Simulation summary

LDA gives AgGaO2 in P3m1 a mass density of 6.886 g/cm3, an average nearest-neighbor distance ⟨d_NN⟩ of 1.913 Å, an a-axis lattice constant of 3.090 Å, a unit cell dimension c of 6.113 Å and a ⟨d_NN⟩ (Ag site, 4-fold coordination) of 2.257 Å.
PBEsol gives L12 TiPt3 in Pm-3m (+0.5% isotropic strain within the (110) plane) a mass density of 17.64 g/cm3, an average nearest-neighbor distance ⟨d_NN⟩ of 2.746 Å, a shortest Ti–X distance (X in the first shell) of 2.746 Å, a distance from Ti to its farthest first-shell neighbor of 2.770 Å and a strain component in the direction normal to (110) of -0.370 %.
PBEsol predicts that ZrNbO4 in P-4m2 has a mass density of 6.431 g/cm3, an average nearest-neighbor distance ⟨d_NN⟩ of 2.058 Å, an a-axis lattice constant of 3.559 Å, a unit cell dimension c of 5.060 Å and a ⟨d_NN⟩ (Nb site, 4-fold coordination) of 2.042 Å.
PBE predicts that MnP-type palladium monosilicide has a mass density of 7.420 g/cm3, an average nearest-neighbor distance ⟨d_NN⟩ of 2.456 Å, an a-axis lattice constant of 5.618 Å, a lattice parameter b of 3.471 Å, a unit cell dimension c of 6.175 Å and a ⟨d_NN⟩ (Pd site, 10-fold coordination) of 2.684 Å. In the lab, it shows a density of 7.693 g/cm³ (MnP type, X-ray density) and a = 5.599, b = 3.381, c = 6.133 Å (diffraction, on the paper's own axes).